At the r²SCAN+rVV10 level, trigonal FrNaIn₂Bi₂ (#164) shows an atomic volume of 36.3 Å3/atom.

At the DFT (r2SCAN) level, monoclinic La₄NSeS₂ (#10) shows an atomic volume of 24.6 Å3/atom.

According to DFT (r2SCAN), NiP2 (Pnnm) has an atomic volume of 13.7 Å3/atom. Experimentally, NiP2 (C2/c) has a volume of 14.50 Å³/atom (diffraction).

According to r²SCAN+rVV10, RaTe2 (C2/c) has an atomic volume of 43.2 Å3/atom.

According to DFT (r2SCAN), orthorhombic Ca₃MoN₄ (#62) has an atomic volume of 14.4 Å3/atom.

According to DFT (r2SCAN), orthorhombic Sr₂Mg₅Ag₄ (#71) has an atomic volume of 24.2 Å3/atom.

At the DFT (r2SCAN) level, MnPd4Pt4 (I4/mmm) shows an atomic volume of 15.0 Å3/atom.

At the DFT (r2SCAN) level, tetragonal Mn₃Pt₁₂Ag (#123) shows an atomic volume of 15.1 Å3/atom.